Simulation summary

## YAg (space group R-3m)
LDA results
average volume per atom: 22.0 A^3/atom
measured: YAg (Pm-3m): volume 23.70 Å³/atom (diffraction)

## Ti2Os3RuSi2 (space group Pn-3m)
MS-PBEl results
average volume per atom: 13.5 A^3/atom

## Au<sub>2</sub>In<sub>3</sub>Sb (space group P-4m2), Pb replacing In (site 3 of 3), 16.7% Pb substitution
HSE06 results
DOS within ~0.4 eV of E<sub>F</sub>: 0.319 states/eV per atom

## CoPtGe<sub>2</sub> (space group P2<sub>1</sub>/m)
r²SCAN results
unit-cell edge length a: 5.360 Å
b-axis lattice constant: 3.561 Å
cell length c: 6.115 Å

## Ba<sub>2</sub>PdSn<sub>6</sub> (space group P-3m1)
PET-OMAD-S (machine-learned potential) results
elastic stiffness coefficient c<sub>44</sub>: 25.19 GPa
polycrystalline Poisson's ratio ν (Hill average): 0.267
longitudinal sound velocity v<sub>l</sub> (polycrystalline): 3.150 km/s
v<sub>t</sub> (polycrystal): 1.776 km/s
Debye temperature derived from elastic moduli: 193.9 K

## Li<sub>2</sub>CaAg<sub>2</sub>As<sub>2</sub>(10-11) surface (space group R-3m), 7.5 Å slab
PBEsol results
γ<sub>surf</sub>: 0.94 J m⁻²

## YRhPdZn (space group F-43m), (110) surface, 4.5 Å film
r²SCAN+D3(BJ)-ATM results
γ<sub>surf</sub>: 1.23 J m⁻²

## ZrSe<sub>3</sub> (space group P2<sub>1</sub>/m), Zn replacing Se (site 2 of 3), site fraction 1/24
rVV10 results
DOS within ~0.4 eV of E<sub>F</sub>: 0.137 states/eV per atom

## ordered W<sub>0.4</sub>Mo<sub>0.6</sub>Se<sub>2</sub>, S replacing Se (site 2 of 5) in a sheet, site fraction 1/20
HISS results
calculated widest DOS gap near the Fermi level E<sub>F</sub>: 2.011 eV
calculated HOMO-LUMO gap: 2.011 eV

## K<sub>2</sub>NaIrH<sub>6</sub>(110) surface (space group Fm-3m), 11.3 Å slab
LDA results
calculated smallest valence-to-conduction band gap at the same k-point: 1.976 eV

## In<sub>2</sub>Ga<sub>2</sub>P<sub>3</sub>As (space group Fmm2), Sn replacing Ga, site fraction 1/8
MACE-MPA-0+D3(BJ) (machine-learned potential) results
substitution energy E<sub>sub</sub>: 0.90 eV

## CsCl-type BeTi, neutral Ti vacancy defect, 64-atom supercell
HSE06 results
calculated HOMO-LUMO gap: 0.000 eV

## MgPd<sub>2</sub>Ga (space group Fm-3m), neutral Pd on the Mg site, 32-atom supercell
BEEF-vdW results
DOS within ~0.4 eV of E<sub>F</sub>: 0.416 states/eV per atom

## Sc<sub>3</sub>HfAl<sub>8</sub> (space group R3m)
HSEsol results
DOS within ~0.4 eV of E<sub>F</sub>: 0.370 states/eV per atom

## α′-Ag<sub>3</sub>In (space group Pm-3m), Bi replacing In, site fraction 1/8
r²SCAN results
unit-cell edge length a: 4.211 Å
⟨d<sub>NN</sub>⟩ (dopant site, 12-fold coordination): 3.045 Å
volume change per atom: 1.896 %

## YCuMnGe<sub>2</sub> (space group I-4m2), neutral Ge on the Mn site, supercell size: 25 atoms, reference: pure elements
r²SCAN results
energy of formation: 1.85 eV

## Ta<sub>2</sub>PtAl<sub>3</sub> (space group R-3m), neutral Pt vacancy defect, supercell size: 24 atoms, reference: pure elements
GAM results
remark: doubtful: it includes the strain energy of another functional's geometry
energy of formation: 3.90 eV

## Al<sub>3</sub>PAs<sub>2</sub> (space group C2/m)
r²SCAN results
Debye temperature derived from elastic moduli: 435.9 K

## MnFeGe (space group Pmmn), Al replacing Fe, site fraction 1/8
PBEsol results
DOS within ~0.4 eV of E<sub>F</sub>: 0.622 states/eV per atom
spin polarization P close to the Fermi level: -39.17 %
total magnetization of the cell: 34.15 Bohr magnetons
largest local spin magnetic moment μ<sub>spin</sub>: 2.643 Bohr magnetons

## Mg<sub>2</sub>TaN<sub>3</sub>(010) surface (space group C2/m), 13.9 Å slab
r²SCAN results
γ<sub>surf</sub>: 3.33 J m⁻²

## FeCo<sub>2</sub>Ni<sub>2</sub>(110) surface (space group I4mm), 5.2 Å slab
HSE06 results
total magnetic moment per atom: 1.72 μB/atom

## SnGe<sub>4</sub>Se<sub>3</sub>Te<sub>2</sub> (space group P1), neutral Se on the Ge site (site 1 of 4), supercell size: 30 atoms, reference: pure elements
PBEsol results
energy of formation: 1.23 eV

## MgZn2Te3 (space group C2221), (110) surface, 5.9 Å film
HSE06 results
electron affinity (EA): 3.31 eV

## O4PdPtRb2 (space group Pm, monoclinic), neutral rubidium vacancy (V_Rb) (next to 6 O and 3 Pt), 32-atom simulation cell, with respect to the elemental phases
AM05 results
remark: doubtful: it includes the strain energy of another functional's geometry
energy of formation: 3.25 eV

## La2InSi2 (space group P4/mbm), Bi substituting for Si, 1 in 12
r²SCAN results
DOS within ~0.4 eV of E<sub>F</sub>: 0.442 states/eV per atom

## ordered Hf<sub>0.75</sub>Ti<sub>0.25</sub>Te<sub>2</sub> (space group R-3m)
r²SCAN+D3(BJ) results
DOS within ~0.4 eV of E<sub>F</sub>: 0.276 states/eV per atom

## ordered TiIn<sub>0.8</sub>Ga<sub>0.2</sub>(110) surface (space group P4/mmm), 8.3 Å slab
r²SCAN results
average nearest-neighbour interatomic distance: 2.853 Å
geometric slab thickness excluding atomic radii: 6.658 Å
smallest interatomic separation: 2.672 Å

## CuGeO<sub>3</sub>(010) surface (space group P2<sub>1</sub>/c), 10.1 Å slab
HSE06 results
remark: doubtful: two programs disagree under PBEsol
total magnetic moment per atom: 0.20 μB/atom

## ZrAu2 (space group I4/mmm), (100) surface, 8.9 Å film
LDA results
work function Φ: 4.53 eV

## Cu3Au-type NbIr<sub>3</sub>, In replacing Ir, site fraction 1/24
r²SCAN results
unit-cell edge length a: 3.919 Å
⟨d<sub>NN</sub>⟩ (dopant site, 12-fold coordination): 2.830 Å
volume change per atom: 1.197 %

## Rb<sub>2</sub>PdHg<sub>2</sub>Cl<sub>8</sub> (space group C2/m), S replacing Cl (1-fold site), site fraction 1/16
RS-DDH results
calculated widest DOS gap near the Fermi level E<sub>F</sub>: 3.460 eV
calculated HOMO-LUMO gap: 3.460 eV
total magnetization of the cell: 1 Bohr magnetons
largest local spin magnetic moment μ<sub>spin</sub>: 0.367 Bohr magnetons

## Fe6GaAl (space group P4/mmm)
MACE-MPA-0 (machine-learned potential) results
elastic stiffness coefficient c<sub>44</sub>: 106.7 GPa
polycrystalline Poisson's ratio ν (Hill average): 0.363